Computed values

| Formula | Symmetry | Theory | Result | experiment |
|---|---|---|---|---|
| Be2Li2SiTe5 | C2 | DFT (r2SCAN) | hole mass in the heaviest direction 2.17 mₑ; holes' distance to the next band at their edge 0.19 eV; electrons' least distance to the next band, among the states near their edge 0.58 eV; holes' least distance to the next band, among the states near their edge 0.13 eV | - |
| LiBiO2 | Pmn21 | DFT (r2SCAN) | hole mass in the heaviest direction 28.66 mₑ; holes' distance to the next band at their edge 0.00 eV; electrons' least distance to the next band, among the states near their edge 0.00 eV; holes' least distance to the next band, among the states near their edge 0.00 eV | - |
| ordered Mg0.5Zn0.5As2 | F222 | r2SCAN+rVV10 | hole mass in the heaviest direction 0.96 mₑ; holes' distance to the next band at their edge 0.60 eV; electrons' least distance to the next band, among the states near their edge 0.25 eV; holes' least distance to the next band, among the states near their edge 0.48 eV; mean mass of the heavier carrier 0.34 mₑ | - |
| KAu | Fm-3m | DFT (r2SCAN) | hole mass in the heaviest direction 2.686 mₑ; holes' distance to the next band at their edge 0.94 eV | - |
| enargite Cu3AsS4 | - | r2SCAN+rVV10 | hole mass in the heaviest direction 1.36 mₑ; holes' distance to the next band at their edge 0.05 eV; electrons' least distance to the next band, among the states near their edge 0.20 eV; holes' least distance to the next band, among the states near their edge 0.01 eV; mean mass of the heavier carrier 0.93 mₑ; contrast between the electrons' and the holes' directions 1.5 | - |
| AlInCdTe4 | I-4 | r2SCAN+rVV10 | hole mass in the heaviest direction 0.68 mₑ; holes' distance to the next band at their edge 0.00 eV; electrons' least distance to the next band, among the states near their edge 0.85 eV; holes' least distance to the next band, among the states near their edge 0.00 eV; distance from the electrons' edge to the other spin's 0.00 eV; distance from the holes' edge to the other spin's 0.00 eV | - |
| CuGeSiP3 | Cc | r2SCAN+rVV10 | hole mass in the heaviest direction 1.34 mₑ; holes' distance to the next band at their edge 0.31 eV; electrons' least distance to the next band, among the states near their edge 0.42 eV; holes' least distance to the next band, among the states near their edge 0.23 eV; mean mass of the heavier carrier 0.34 mₑ; contrast between the electrons' and the holes' directions 9.7 | - |
| barium orthovanadate (Ba3V2O8) | R-3m | DFT (r2SCAN) | hole mass in the heaviest direction 5.66 mₑ; holes' distance to the next band at their edge 0.00 eV; electrons' least distance to the next band, among the states near their edge 0.19 eV; holes' least distance to the next band, among the states near their edge 0.00 eV | - |
| GaLiSi2N4 | Pc | DFT (r2SCAN) | hole mass in the heaviest direction 4.20 mₑ; holes' distance to the next band at their edge 0.01 eV; electrons' least distance to the next band, among the states near their edge 1.29 eV; holes' least distance to the next band, among the states near their edge 0.00 eV; distance from the electrons' edge to the other spin's 0.00 eV; distance from the holes' edge to the other spin's 0.00 eV | - |
| Al2SrP2 | P63/mmc | r2SCAN+rVV10 | hole mass in the heaviest direction 0.58 mₑ; holes' distance to the next band at their edge 1.58 eV; electrons' least distance to the next band, among the states near their edge 0.00 eV; holes' least distance to the next band, among the states near their edge 1.39 eV; mean mass of the heavier carrier 0.38 mₑ; contrast between the electrons' and the holes' directions 51.7 | - |
| InPS4 | I-4 | r2SCAN+rVV10 | hole mass in the heaviest direction 1.159 mₑ; holes' distance to the next band at their edge 0.56 eV | - |
| gamma-indium(II) selenide | - | r2SCAN+rVV10 | hole mass in the heaviest direction 1.65 mₑ; holes' distance to the next band at their edge 1.22 eV; electrons' least distance to the next band, among the states near their edge 1.64 eV; holes' least distance to the next band, among the states near their edge 1.12 eV; mean mass of the heavier carrier 0.30 mₑ | hole mass 0.17 m_e (gamma-rhombohedral, along c, quoted measured value from earlier work) |